Computed values

Calculations on NbSnS₂Se₂ [P3̄m1] with r²SCAN+D3(BJ) yield a V/N of 22.4 A^3/atom.
Calculations on ordered CdS₀.₅Te₀.₅ [P4̄m2] with r2SCAN meta-GGA yield a V/N of 30.1 A^3/atom.
With DFT (PBEsol), we obtain for L10 VIr [P4/mmm] a V/N of 13.5 A^3/atom. When it is measured, the volume is 14.00 Å³/atom (diffraction).
With r2SCAN meta-GGA, we obtain for TiNbV₄ [F4̄3m] a V/N of 14.9 A^3/atom.
Calculations on WNi₃Zn₂ [P4/mmm] with r2SCAN meta-GGA yield a V/N of 12.1 A^3/atom.
Calculations on CdGa2SnAs4 [I-42m] with DFT-LDA yield a V/N of 24.6 A^3/atom.
Calculations on MgZrZn₂ [Fm3̄m] with MACE-MPA-0 (machine-learned potential) yield a V/N of 17.5 A^3/atom.
Calculations on Sr₂CuO₂Cl [R3̄m] with r2SCAN meta-GGA yield a V/N of 21.4 A^3/atom. In the lab, Sr2CuO2Cl (P3121) shows a volume of 21.34 Å³/atom (diffraction).
Calculations on Ca₆ZrSe₂S₆ [Fm3̄m] with DFT (PBEsol) yield a V/N of 24.2 A^3/atom.
Calculations on ScRhTe [F-43m] with r2SCAN meta-GGA yield a V/N of 20.7 A^3/atom.
With r²SCAN+D3(BJ), we obtain for Ta2W3CN4 [P3m1] a V/N of 10.4 A^3/atom.
Calculations on Rb₄I₃BrF₄ [Amm2] (+1.5% uniaxial strain along [001]) with r2SCAN meta-GGA yield a V/N of 29.8 A^3/atom.
Calculations on PtAl₃ [P6₃/mmc] with HSE06 hybrid DFT yield a V/N of 15.8 A^3/atom.
Calculations on CdZn2S3 [P63mc] with r2SCAN meta-GGA yield a V/N of 21.4 A^3/atom.
Calculations on ordered Mg₀.₅Cd₀.₅Se [Pmn2₁] with DFT-LDA yield a V/N of 24.3 A^3/atom.
With DFT-LDA, we obtain for Ba₃Sr₃S₂Se₄ [C2] a V/N of 30.4 A^3/atom.
Calculations on NbPtS₂Se₂ [P3̄m1] with rVV10 yield a V/N of 21.5 A^3/atom.
With DFT (PBEsol), we obtain for BaAsSi [P-6m2] a V/N of 26.5 A^3/atom.
Calculations on β-diniobium nitride with DFT-LDA yield a V/N of 13.0 A^3/atom.
With r2SCAN meta-GGA, we obtain for Ta₂ZrN₃ [Ima2] a V/N of 12.0 A^3/atom.
Calculations on ordered Mg₀.₅Cd₀.₂₅Zn₀.₂₅S [R3m] with HSE06 hybrid DFT yield a V/N of 22.7 A^3/atom.
With SevenNet-0 (machine-learned potential), we obtain for V3Mo2 [R-3m] a V/N of 14.4 A^3/atom.
With DFT (PBEsol), we obtain for Ti2Pb [Cmcm] a V/N of 18.5 A^3/atom.
Calculations on CoPt₈ [I4/mmm] with DFT (PBEsol) yield a V/N of 14.6 A^3/atom.
With r²SCAN+rVV10, we obtain for BaCuSn₃ [I4mm] a V/N of 26.4 A^3/atom.
Calculations on CuZnBi [Cmcm] with DFT-LDA yield a V/N of 19.3 A^3/atom.
With r²SCAN+D3(BJ)-ATM, we obtain for KLuO₂ [P6₃/mmc] a V/N of 15.1 A^3/atom.
Calculations on WCoGe [P6₃mc] with SevenNet-l3i5 (machine-learned potential) yield a V/N of 13.7 A^3/atom.
Calculations on Cd₂PbO₄ [C2/m] with r²SCAN+rVV10 yield a V/N of 14.0 A^3/atom.
Calculations on scheelite yttrium niobate (+0.75% uniaxial strain along [001]) with r2SCAN meta-GGA yield a V/N of 12.4 A^3/atom. Measurements on unstrained YNbO4 (C2/c) find a volume of 12.22 Å³/atom (diffraction).
Calculations on SrGeNb₂O₈ [C2/m] (-1% biaxial strain in the (001) plane) with HSE06 hybrid DFT yield a V/N of 15.1 A^3/atom.
Calculations on SrCu2In5 [C2/m] with MACE-MPA-0 (machine-learned potential) yield a V/N of 23.7 A^3/atom.